Calculated properties

Crystal, Symmetry, System, Method, Remark, Result, measured
C40 NbSi2, P6222, -, PBE, -, average volume per atom 14.7 Å3/atom, volume 14.60 Å³/atom (diffraction)
NiCoB, "Fmmm, orthorhombic", -, PBEsol, -, average volume per atom 8.4 Å3/atom, -
molybdenum trioxide-II, -, "2D sheet, number of layers: 2", vdW-DF-cx, -, ionization potential (IP) 8.36 eV, MoO3 (Pnma): ionisation energy 9.5 eV
Sn2CdBeP4, "I-4, tetragonal", "(1 0 0) surface plane, 11.3 Å slab", r²SCAN, -, electron affinity 3.96 eV, -
TiO2-II, Pbcn, "neutral O vacancy, 24-atom cell, O-rich", PBEsol, -, E_f 5.44 eV, -
sodium sulfide, -, "(111)-oriented film, about 11 Å thick, with potassium in place of the outermost sodium", HSE06@PBE, -, electron affinity 0.84 eV, -
Cd5Se4Te, Cm, "neutral Se vacancy (site 1 of 4), 30-atom cell", PW91, -, calculated largest spacing between adjacent energy levels near the Fermi level 0.433 eV; calculated gap between the highest occupied and lowest unoccupied levels 0.433 eV, "CdSe0.8Te0.2 (alloy, P63mc): band gap 1.56 eV (film, optical absorption)"
InGa2PAs2, P3m1, "(11-20) surface, 8.1 Å film", HSE06, -, calculated minimum direct energy gap 2.063 eV, -
Al2In2PSb3, "R3m, rhombohedral", "Ge substitutional on P, substituted fraction x = 1/4", r²SCAN, -, electronic density of states near the Fermi level (within about 0.4 eV) 0.146 states/eV per atom, -
clinopyroxene magnesium metagermanate, "C2/c, monoclinic", "(0 0 1) surface plane, 5.1 Å slab", vdW-DF2, -, ionization potential (IP) 6.83 eV, -
hcp copper, "P63/mmc, hexagonal", "(0001) surface plane, 22.7 Å slab", r²SCAN, -, surface energy per unit area 1.56 J m-2, Cu (phase not stated): mean surface energy 1.72 J/m² (at the melting point)
CaS, R-3m, "neutral Ca vacancy, under +1.2% of biaxial strain in the (111) plane, 32-atom cell, Ca-rich", PBEsol, doubtful: it includes the strain energy of another functional's geometry, E_f 7.66 eV, -